DFT results

According to HSE06 defect energies in mass-action equilibrium, CuScO2, doped with 10^20.1 cm⁻³ Mg and 10^17.4 cm⁻³ Ag, grown at 1100 °C with anion share 0.8 and copper share 1 and 10^−0.5 bar of hydrogen (remark: hydrogen from H2 or its compound with the anion, whichever gives it the lower chemical potential) has a log₁₀ of the hole density in cm⁻³ of 19.23, a solid solubility as log10(atoms/cm³) of 20.21 and a dopant supersaturation of -0.0525 eV.
According to r²SCAN, interstitial H in D023-ZrGa3 (I4/mmm) has a binding energy E_b of one inserted H atom of -0.75 eV, an effective volume of one added hydrogen atom of 3.5 Å^3 and a change in the cell's net magnetic moment due to a single hydrogen interstitial of 0.00 Bohr magnetons.
At the the study of a defect in HSE06 (on r2SCAN's structures) level, the F_O defect in tetrasodium orthosilicate (P1̄, #2) shows a donor ionization energy (HSE06) of 0.76 eV, an E_A − E_VBM of the defect (HSE06) of 4.28 eV and a HSE06-calculated depth ΔE of the deepest defect level from the closer of E_c and E_v of 0.76 eV.
According to RPBE, the (001) surface plane of ThAu₃N (P4/nmm, #129) has an activation barrier E_a for dissociating gaseous H₂ on the surface, calculated with the RPBE functional of 1.06 eV, a H₂ dissociation TS energy (RPBE) of 1.06 eV and an E_ads(dissociated H₂, adjacent fragments, RPBE) of 0.46 eV.
According to r²SCAN, Sc₃AlO₆ (R3̄, #148) has a self-trapping energy of the hole polaron of 0.47 eV and a depth of the hole polaron level of 1.53 eV.
According to r2SCAN+rVV10, SnRu₆Mo₁₂Se₂₄ (P1, #1) has a magnetic moment of 0.00 μ_B/atom.
When SiO2 (P42/mnm) is measured, the optical gap is 8.75 eV (single crystal, 290 K, optical absorption threshold). According to HSE, alpha-quartz silicon dioxide (P3₂21, #154) has a calculated smallest valence-to-conduction band separation at the same k-point of 8.15 eV.
According to PBE saddles and defect formation energies, linear in coverage, Ag–Sb alloy (Sb content: 0.12%, crystallite size: 80 nm, grain boundary type: Σ5(100) twist) has an activation energy for Ag diffusion at the annealed coverage of 0.581 eV.
At the GGA-PBE level, the (211) surface plane of B2 ScRu shows a surface formation energy of 1.98 J/m^2.
At the HSE level, NaLuO₂ (Fd3̄m, #227) shows a calculated smallest valence-to-conduction band separation at the same k-point of 5.64 eV.
According to r²SCAN, Ba₂H₃I (P3̄m1, #164) has a formation enthalpy of -1.06 eV/atom.
According to r²SCAN, NaCa₂YO₄ (I4/mmm, #139) has a formation enthalpy of -3.13 eV/atom.
According to r²SCAN, NaReN₂ (P6₃/mmc, #194) has a mass density of 9.32 g/cm³, an E_compound − E_competing phases of 22 meV per atom and an E_coh of 5.02 eV/atom.
At the r2SCAN+rVV10 level, Yb₃PtN (Pm3̄m, #221) shows a site magnetic moment (max.) of 0.33 Bohr magnetons, a saturation magnetisation μ_0M_s of 0.11 T and an unsigned degree of spin polarisation at E_F of 77 %.
According to r²SCAN, Ti₂ZnN MAX phase has a calculated band gap of 0.00 eV.
According to GGA-PBEsol, the Hᵢ defect in SrAl₆ (P4₂/mnm, #136) has a binding energy E_b of one inserted H atom of -0.03 eV, an effective volume of one added hydrogen atom of 1.9 Å^3 and a change in the cell's net magnetic moment due to a single hydrogen interstitial of 0.00 Bohr magnetons.